| Formula | Symmetry | System | Functional | Remark | Result | measured |
|---|---|---|---|---|---|---|
| V₂Se₅ | Pmmn | - | HSE06+D3 | - | calculated band gap 1.00 eV | - |
| TaAg5Zn4 | P4/mmm | - | DFT (PBEsol) | - | lowest zone-centre optic mode frequency (negative when imaginary) 40.30 cm-1 | - |
| Th4N2Bi2SO | C222 | - | DFT (PBEsol) | - | formation energy per atom -1.73 eV atom⁻¹ | - |
| BaCdAsF | P4/nmm | -0.75% uniaxial deformation along [001] | hybrid DFT (HSE06) | - | calculated band gap 1.65 eV | - |
| HfCo₂Sn | P4/mmm | - | DFT (r2SCAN) | - | total magnetic moment per atom 0.51 μ_B/atom | HfCo2Sn (Fm-3m): saturation moment per atom 0.3925 μB |
| Co₂InGe | Fm3̄m | - | PET-OMat-S (machine-learned potential) | without LO-TO splitting | highest Γ-point phonon frequency 203 cm-1 | - |
| W₂Mo₂CrN₅ | P3m1 | at 15 gigapascals | DFT (r2SCAN) | - | volume per atom 9.4 Å^3/atom | - |
| PuF₃ | P6₃/mmc | - | mBEEF | - | max. atomic spin moment ms 5.048 μB | - |
| Ba₃In₂O₆ | I4/mmm | biaxially strained by -1.6% in the (001) plane | DFT (r2SCAN) | - | relative change in the (001) interplanar spacing 1.228 % | - |
| ScSbSTe₂ | Imm2 | - | SevenNet-l3i5 (machine-learned potential) | - | formation energy per atom -0.69 eV atom⁻¹ | - |
| pseudobrookite-type Sc₂TiO₅ | - | - | DFT (r2SCAN) | - | unit-cell edge length a 3.885 Å; lattice constant b 10.28 Å; unit cell dimension c 10.08 Å; theoretical density 3.592 g/cm³; mean nearest-neighbor separation 1.974 Å; shortest Sc–neighbor distance in the first coordination shell 2.039 Å | - |
| ZrCo₅Al₂ | R3̄m | keeping the VCo₅Al₂ lattice | PBEsol+DMFT | - | largest long-lived d-shell local moment in the paramagnetic state 1.532 μB; largest unscreened (instantaneous) d-shell local moment 1.832 μB; mass enhancement m*/m 3.748 | - |